DFT results

MgZr2O5 [Cmcm], (001) surface, d_slab = 15.6 Å; HSE06@PBE; calculated lowest direct bandgap 5.473 eV
ordered InSe0.5S0.5 [Pm]; HSE06; calculated lowest direct bandgap 1.487 eV
YSc4N5 [I4/m], (001) surface, d_slab = 6.8 Å; LDA (remark: doubtful: the gap is so narrow that the bands may be crossed or inverted); calculated lowest direct bandgap 0.134 eV
HfSnO4 [P21/c], (010) surface, 4.8 Å film; PBEsol; calculated lowest direct bandgap 2.391 eV
Li9Bi2Sb [Immm], (001) surface, d_slab = 7.0 Å; PBEsol; calculated lowest direct bandgap 0.483 eV
β-SnF2 [P2_12_12_1], (001) surface, d_slab = 16.5 Å; PBE (remark: doubtful: the cells may differ in a second way, such as a distortion that only some of them made, so their differences needn't come from the stated change); calculated lowest direct bandgap 3.997 eV
CoAs2 [P2_1/c]; PBEsol (remark: doubtful: the gap is so narrow that the bands may be crossed or inverted); calculated lowest direct bandgap 0.230 eV [lab value: band gap = 0.35 eV (thermal gap, approximate)]
ordered Ge0.25Si0.75 [P3m1], (11-20) surface, 5.8 Å layer with hydrogen surface passivation; PBE0@PBE; calculated lowest direct bandgap 3.778 eV
In2GaAs3 [P3m1], (11-20) surface, d_slab = 8.4 Å; HSE06; calculated lowest direct bandgap 1.636 eV
rutile GeO2 [P42/mnm], (100) surface, 4.4 Å film; HSE06@PBE; calculated lowest direct bandgap 4.472 eV [lab value: bulk GeO2 (rutile, P42/mnm): band gap = 4.68 eV]
monoclinic NiP2; HSE06 (remark: doubtful: the k-points may have missed a band edge, or a crossing of bands); calculated lowest direct bandgap 1.567 eV [lab value: optical gap = 0.73 eV (298 K)]
MgTa2O6 [P4_2/mnm]; PBE; calculated lowest direct bandgap 2.894 eV [lab value: optical gap = 4.28 eV (at an unstated temperature, from the absorption edge in transmission, on a single crystal)]
chalcopyrite CdGeP2 [I-42d]; GLLB-SC; calculated lowest direct bandgap 1.578 eV [lab value: band gap = 1.72 eV (chalcopyrite, 298 K, direct)]
InAl2P3 [Imm2], (100) surface, d_slab = 5.9 Å; r2SCAN; calculated lowest direct bandgap 1.037 eV
ordered Hg0.25Zn0.75S [P3m1], (11-20) surface, d_slab = 5.8 Å; HSE06@PBE; calculated lowest direct bandgap 3.183 eV
monoclinic KO3Cl [P2_1/m], (010) surface, d_slab = 11.2 Å; PBE0@PBE; calculated lowest direct bandgap 7.781 eV [lab value: bulk KO3Cl (P21/m): band gap = 8.0 eV (reflection and photoemission yield spectra)]